Simulation summary

orthorhombic Nb3 Ta1 W4 (Pmmm, orthorhombic) by vdW-DF-cx (remark: doubtful: it includes the strain energy of another functional's geometry) → heat of formation -0.07 eV/atom
monoclinic Ag1 Cu1 Fe2 Pd6 (Cm, monoclinic) by PET-OMat-S (machine-learned potential) → heat of formation -0.06 eV/atom
tetragonal Ag1 Al5 Co4 (P4/mmm, tetragonal) by PBEsol → heat of formation -0.51 eV/atom
trigonal Ba1 Ca2 Fe2 O9 Ru1 (P3m1, trigonal) by r2SCAN → heat of formation -2.15 eV/atom
tetragonal Ag1 Al1 Ga1 Na1 O4 (I-4, tetragonal) by r2SCAN → heat of formation -2.10 eV/atom
tetragonal Ca2 Ga2 Sr1 (P4/mbm, tetragonal) by r2SCAN (remark: doubtful: it includes the strain energy of another functional's geometry) → heat of formation -0.37 eV/atom
rhombohedral C1 Hf2 Sb1 (R-3m, rhombohedral) by HSE06 (remark: doubtful: it includes the strain energy of another functional's geometry) → heat of formation -0.77 eV/atom
hexagonal S3 W1 (P6/mmm, hexagonal) by LAK (remark: doubtful: it includes the strain energy of another functional's geometry) → heat of formation -0.07 eV/atom
Mg2Y (I41/amd) by mBEEF (remark: doubtful: it includes the strain energy of another functional's geometry) → heat of formation -0.05 eV/atom [measured: Mg2Y (P63/mmc): formation enthalpy = -0.1472 eV/atom (calorimetry)]
tetragonal Al6 Cu1 Ru7 (P4/mmm, tetragonal) by PBEsol → heat of formation -0.46 eV/atom
monoclinic C2 Ga1 Hf4 In1 (C2/m, monoclinic) by r2SCAN → heat of formation -0.87 eV/atom
rhombohedral Ag1 In1 Sn1 (R3m, rhombohedral) by r2SCAN → heat of formation 0.13 eV/atom